Calculated properties

## orthorhombic BaSrMg5Au5 (Pmmm, orthorhombic)
PET-OMat-S (machine-learned potential) results
heat of formation: -0.57 eV/atom

## rhombohedral FeCoPd5 (R3m, rhombohedral)
DFT-PBEsol results
net magnetization: 0.94 Bohr magnetons per atom

## Ti2PtAl3 (P63/mmc), +2% biaxial strain in the (0001) plane
MACE-MPA-0 (machine-learned potential) results
V/N: 16.3 Å3/atom

## rhombohedral InSnTe (R-3m, rhombohedral)
optPBE-vdW results
heat of formation: -0.21 eV/atom

## orthorhombic InTaO4 (indium tantalate) (Cmc2_1, orthorhombic)
DFT (r2SCAN) results
V/N: 13.0 Å3/atom
measured: InTaO4 (P2/c): volume 11.98 Å³/atom (diffraction)

## CoFeAs (F-43m)
DFT (r2SCAN) results
remark: doubtful
heat of formation: 0.15 eV/atom

## orthorhombic Cu2SiTe3 (Imm2, orthorhombic)
DFT (LDA) results
theoretical electronic band gap: 0.00 eV

## cubic BaPtZn3 (Pm-3m, cubic)
DFT-PBEsol results
remark: without LO-TO splitting
highest Γ-point phonon frequency: 270 cm^-1

## tetragonal CePdAs2 (P4/nmm, tetragonal)
PET-OMat-S (machine-learned potential) results
remark: without LO-TO splitting
highest Γ-point phonon frequency: 191 cm^-1

## rhombohedral ZnSnCl6 (R-3, rhombohedral)
DFT (r2SCAN) results
G_VRH: 19.19 GPa
Hill Young's modulus EH: 48.19 GPa
c11: 51.35 GPa
c12: 14.78 GPa
c13: 23.97 GPa

## monoclinic Sn2PtS4Se2 (C2/m, monoclinic)
r²SCAN+D3(BJ) results
hole effective mass (harmonic mean over directions): 0.489 mₑ

## orthorhombic KInTe (Cmcm, orthorhombic)
DFT-PBEsol results
heat of formation: -0.65 eV/atom